TiCoSb (P4/nmm) by PBEsol (remark: without LO-TO splitting) => highest-frequency Γ mode without LO–TO splitting 275 cm^-1 [experiment: TiCoSb (half-Heusler, F-43m): highest zone-centre phonon 264 cm⁻¹ (300 K, Raman spectroscopy)]
Zn$_6$Te$_5$S (Cm) by HSE06+D3(BJ) (remark: without LO-TO splitting) => highest-frequency Γ mode without LO–TO splitting 293 cm^-1
YScIn2N4 (I4/mmm), at 8 GPa by PET-OMat-S+D3(BJ) (machine-learned potential) (remark: without LO-TO splitting) => highest-frequency Γ mode without LO–TO splitting 534 cm^-1
In$_2$Ga$_5$Sb$_7$ (I$\bar{4}$m2) by r²SCAN (remark: without LO-TO splitting) => highest-frequency Γ mode without LO–TO splitting 221 cm^-1
N$_2$Se$_3$O (Cc) by rVV10 (remark: without LO-TO splitting) => highest-frequency Γ mode without LO–TO splitting 779 cm^-1
LaHBrI (R3m), external pressure of 2 GPa by LDA (remark: without LO-TO splitting) => highest-frequency Γ mode without LO–TO splitting 1068 cm^-1
Sr2Au (Pnnm) by r²SCAN (remark: without LO-TO splitting) => highest-frequency Γ mode without LO–TO splitting 129 cm^-1
wurtz-stannite Ag$_2$CdSiS$_4$, +1.6% (010) biaxial strain by HSE06 (remark: without LO-TO splitting) => highest-frequency Γ mode without LO–TO splitting 522 cm^-1
PtRhIn2 (P4/mmm) by HSE06 (remark: without LO-TO splitting) => highest-frequency Γ mode without LO–TO splitting 190 cm^-1
GaSbSSe$_2$ (P3m1) by optPBE-vdW (remark: without LO-TO splitting) => highest-frequency Γ mode without LO–TO splitting 225 cm^-1
Cu$_2$ZnSnSe$_3$Te (Cm), +2.4% (001) biaxial strain by PET-MAD-S 1.6 (machine-learned potential) (remark: without LO-TO splitting) => highest-frequency Γ mode without LO–TO splitting 204 cm^-1
V$_4$AlMo$_3$ (Fmmm) by PBEsol (remark: without LO-TO splitting) => highest-frequency Γ mode without LO–TO splitting 408 cm^-1
LaCO$_3$F (P$\bar{6}$2m), [0001]–[11$\bar{2}$0] shear strain: +1.2% by PBEsol (remark: without LO-TO splitting) => highest-frequency Γ mode without LO–TO splitting 1450 cm^-1
TiMnCoSn (F-43m), +3% biaxial strain in the (001) plane, other dimensions held by PET-OMat-S (machine-learned potential) (remark: without LO-TO splitting) => highest-frequency Γ mode without LO–TO splitting 233 cm^-1
Ca$_2$SrTi$_2$O$_7$ (I4/mmm) by PBEsol (remark: without LO-TO splitting) => highest-frequency Γ mode without LO–TO splitting 702 cm^-1
CrSnO2 (P63/mmc) by PET-OMat-S (machine-learned potential) (remark: without LO-TO splitting) => highest-frequency Γ mode without LO–TO splitting 576 cm^-1
Mg$_3$PdGa$_2$Al$_3$ (P$\bar{6}$2m) by PBEsol (remark: without LO-TO splitting) => highest-frequency Γ mode without LO–TO splitting 302 cm^-1
Sr2PdO4 (Cmmm) by r²SCAN (remark: without LO-TO splitting) => highest-frequency Γ mode without LO–TO splitting 504 cm^-1
Sn3GeSe4 (Pm), -0.75% uniaxial strain along [010] by rVV10 (remark: without LO-TO splitting) => highest-frequency Γ mode without LO–TO splitting 191 cm^-1
Y$_2$PdAg (P4/mmm) by rev-vdW-DF2 (remark: without LO-TO splitting) => highest-frequency Γ mode without LO–TO splitting 172 cm^-1
Ta$_2$W$_4$Mo (R$\bar{3}$m) by PET-MAD-S 1.6 (machine-learned potential) (remark: without LO-TO splitting) => highest-frequency Γ mode without LO–TO splitting 209 cm^-1
Hf$_3$SnO$_8$ (I$\bar{4}$2m), under biaxial strain of +3.6% in the (001) plane, other dimensions fixed by r²SCAN (remark: without LO-TO splitting) => highest-frequency Γ mode without LO–TO splitting 667 cm^-1
Mg2ZnSSe2 (P3m1), on the lattice of Cd2ZnSSe2 by PBEsol (remark: without LO-TO splitting) => highest-frequency Γ mode without LO–TO splitting 351 cm^-1
La$_2$Rh$_3$Ni (R$\bar{3}$m) by MACE-MPA-0 (machine-learned potential) (remark: without LO-TO splitting) => highest-frequency Γ mode without LO–TO splitting 216 cm^-1
Mg4Au4Al3Ga (P-43m) by PBEsol (remark: without LO-TO splitting) => highest-frequency Γ mode without LO–TO splitting 285 cm^-1
HgZn$_3$S$_3$Te (P3m1) by PET-MAD-S 1.6 (machine-learned potential) (remark: without LO-TO splitting) => highest-frequency Γ mode without LO–TO splitting 320 cm^-1
Al2PAs (P3m1), at 0.5 GPa by PBEsol (remark: without LO-TO splitting) => highest-frequency Γ mode without LO–TO splitting 416 cm^-1
ordered BaSe$_{0.8}$Te$_{0.2}$ (I4/m), constrained to the Sr$_5$Se$_4$Te lattice by HSE06 (remark: without LO-TO splitting) => highest-frequency Γ mode without LO–TO splitting 176 cm^-1
Pt2Mo-type VNi$_2$, [001] axis strained uniaxially by +3% by MEAM (force field) (remark: without LO-TO splitting) => highest-frequency Γ mode without LO–TO splitting 368 cm^-1
Pt$_5$Al (P$\bar{6}$2m) by PET-OMat-S (machine-learned potential) (remark: without LO-TO splitting) => highest-frequency Γ mode without LO–TO splitting 193 cm^-1
pyrite-type SiN$_2$, [110] axis strained uniaxially by +1.5% by r²SCAN (remark: without LO-TO splitting) => highest-frequency Γ mode without LO–TO splitting 1014 cm^-1
CaSn$_2$Sb (P4/mmm), -1.5% (001) biaxial strain by LDA (remark: without LO-TO splitting) => highest-frequency Γ mode without LO–TO splitting 193 cm^-1